In the lab, CuAlTe2 (I-42d) shows a band gap of 2.06 eV. DD-r²SCANH with spin-orbit coupling predicts that copper aluminium ditelluride [P4̄m2] has a computed VBM–CBM gap of 1.6 eV.
In experiments on ScBO3 (R-3c), the bulk modulus is 166 GPa (synchrotron powder XRD in a diamond anvil cell at room temperature). r²SCAN+rVV10 predicts that calcite-type scandium orthoborate has a bulk modulus B0 of 180 GPa.
r²SCAN+rVV10 gives MgAs₂ [P4₁2₁2] a bulk modulus B0 of 48 GPa.
HSE06 predicts that Li2Zn2Ga2AsP3 [P-4m2] has a computed minimum vertical gap between the valence and conduction bands of 1.55 eV, a density of 4.15 g/cm3 and an energy relative to the most stable decomposition products of 48 meV per atom.